Calculated properties

| Compound | Symmetry | System | Functional | Remark | Result | experiment |
|---|---|---|---|---|---|---|
| TiTaMo4 | Amm2, #38 | +1.6% [001] uniaxial strain | EAM (force field) | - | volume per atom 16.3 A^3/atom | - |
| Bi2SeTe2 | - | freestanding sheet | HSE06 | - | IP 5.89 eV | - |
| Mg3ZnO4 | Cmmm | - | optB88-vdW | - | G_VRH 106.9 GPa; Young's modulus (Voigt–Reuss–Hill average) 259.7 GPa; E − E(R-3m) -4.47 meV atom⁻¹; Hill-averaged Poisson ratio 0.215; longitudinal sound velocity vl (polycrystalline) 8.267 km s⁻¹ | - |
| PdNi3GeSi | P3m1, #156 | - | PBEsol | - | volume per atom 11.8 A^3/atom | - |
| Ga6AlN3As4 | R3m | +2% biaxial strain in the (0001) plane, other dimensions held | PBE+D3(BJ) | - | energy relative to the unstrained structure 8.388 meV atom⁻¹; avg. in-plane stress (+ = tension) 3.551 GPa | - |
| Ru2GeSi | P4/mmm | at 8 GPa | BLYP | - | volume per atom 13.6 A^3/atom | - |
| ordered Ta0.5Nb0.5VO5 | P4, #75 | - | PBEsol | - | cell parameter a 6.793 Å; c-axis length 4.002 Å; density ρ 4.816 g/cc; mean nearest-neighbour (NN) spacing 1.738 Å; shortest bond length from Ta to its first coordination sphere 1.834 Å; longest Ta–neighbour distance in the first coordination sphere 2.168 Å | - |
| AlPb2TaO6 | Fm-3m, #225 | - | SevenNet-0 (machine-learned potential) | - | formation energy from the elements -2.24 eV/atom | - |
| TiTaRu2 | P4/mmm, #123 | +1% [001] uniaxial strain | PBEsol | - | cell parameter a 3.061 Å; c-axis length 6.317 Å; density ρ 12.09 g/cc; mean nearest-neighbour (NN) spacing 2.661 Å; shortest bond length from Ti to its first coordination sphere 2.642 Å; longest Ti–neighbour distance in the first coordination sphere 2.642 Å | - |
| WSiC2 | P-4m2 | - | r2SCAN | - | formation energy from the elements 0.42 eV/atom | - |
| boron nitride | P-6m2, #187 | biaxial ε∥ = +1.5%, (0001) plane | rev-vdW-DF2 | doubtful | harmonic mean of the directional hole effective masses 0.953 m_e | - |
| Cd2SSe | P-4m2 | - | HSE06@PBE | - | theoretical minimum direct energy gap 1.500 eV | - |
| ordered Ge1.5Sn1.5N4 | P-6, #174 | biaxial ε∥ = +1.2%, (0001) plane | HSE06@PBE | - | theoretical band gap 1.55 eV | - |
| WZ indium(III) arsenide | - | - | GFN1-xTB (tight binding) | - | G_VRH 14.06 GPa; Young's modulus (Voigt–Reuss–Hill average) 38.75 GPa; second-order elastic constant C11 72.18 GPa; second-order elastic constant C12 45.87 GPa; second-order elastic constant C13 37.78 GPa; second-order elastic constant C33 90.78 GPa | InAs (F-43m): shear modulus 29.5 GPa (isotropic average of measured elastic constants), Young's modulus 74 GPa |
| hexagonal sodium antimonide | - | - | vdW-DF-cx | - | theoretical minimum direct energy gap 0.439 eV | band gap 1.1 eV (hexagonal, Na3As type, n-type) |
| B2 ZrCu | - | biaxial ε∥ = -1.5%, (001) plane | PBE+SOC | - | density of states within about 0.2 eV of the Fermi energy 1.374 states/eV per atom; mean magnitude of the group velocity on the Fermi surface 2.980 10⁵ m/s | - |
| Ni3Cu3Sb2 | P-4m2, #115 | - | MACE-MPA-0 (machine-learned potential) | - | K0 131 GPa | - |
| WV3Se6Te2 | P3m1 | on the lattice of WMo3Se6Te2 | PBE | - | net spin moment 0.23 μB/atom | - |
| TaCr3Si4 | R3, #146 | - | PBE | doubtful: it includes the strain energy of another functional's geometry | formation energy from the elements -0.25 eV/atom | - |
| ZrGe3O8 | C222, #21 | +1% biaxial strain parallel to (001), zero out-of-plane strain | PBE | - | mean nearest-neighbour (NN) spacing 1.944 Å; shortest bond length from Ge to its first coordination sphere 1.911 Å; longest Ge–neighbour distance in the first coordination sphere 2.017 Å | - |
| HgPtSb | P4/nmm, #129 | at 1.5 GPa | PBE | doubtful | density of states within about 0.2 eV of the Fermi energy 0.466 states/eV per atom | - |
| ordered Sn0.125Si0.875 | P-43m, #215 | +1% biaxial strain parallel to (001), zero out-of-plane strain | GFN1-xTB (tight binding) | - | lowest optical-branch frequency at the BZ center (negative for an imaginary mode) 78.37 1/cm | - |
| β-NiZn | Pm-3m | - | r2SCAN | - | density of states within about 0.2 eV of the Fermi energy 0.562 states/eV per atom; mean magnitude of the group velocity on the Fermi surface 4.760 10⁵ m/s | - |
| CsKTeCl6 | F-43m, #216 | biaxial ε∥ = +1.5%, (111) plane | vdW-DF-C09 | - | harmonic mean of the directional hole effective masses 1.611 m_e; energy relative to the unstrained structure 1.745 meV atom⁻¹; avg. in-plane stress (+ = tension) 0.635 GPa | - |